DFT results

crystal  symmetry  case  method  remark  result  measured
BaIO$_2$Sc  No. 15  Se substitutional on I (Se$_{I}$), 1/6 substitution  r²SCAN  doubtful: it includes the strain energy of another functional's geometry  energy of substitution 2.22 eV  -
AsIn$_3$NP  No. 156  C substitutional on P (C$_{P}$), 1/4 substitution  DFT-LDA  -  energy of substitution 2.57 eV  -
zinc-blende GaP  F-43m  (110) surface, 7.7 Å film  HSE06@PBE  -  electron affinity χ 3.93 eV  electron affinity 3.74 eV ((110) face, photoemission ionisation energy less the band gap)
Pb$_3$SSe$_2$  No. 71  (010)-oriented surface, slab thickness = 9.1 Å  GGA-PBEsol  -  ionization energy 4.45 eV  -
AuFeSe2  R3m  (11-20) surface, 6.2 Å film  GGA-PBE  doubtful: the cells may differ in a second way, such as a distortion that only some of them made, so their differences needn't come from the stated change  γ$_{surf}$ 0.11 J m-2  -
HfTiSi2  -  (100) film, about 7 Å thick (on the ordered crystal's own axes)  r2SCAN+rVV10  -  work function 3.83 eV  -
lanthanum platinum germanide LaPtGe  No. 109  (110)-oriented surface, slab thickness = 7.6 Å  r2SCAN+rVV10  -  average DOS within approximately ±0.2 eV of the Fermi level 0.676 states/eV per atom  -
W2MoSi6  C222  (001) surface, 6.6 Å film  GGA-PBE  -  average nearest-neighbor distance 2.536 Å; height difference between the highest and lowest nuclei in the film 4.552 Å; closest atom–atom distance 2.455 Å  -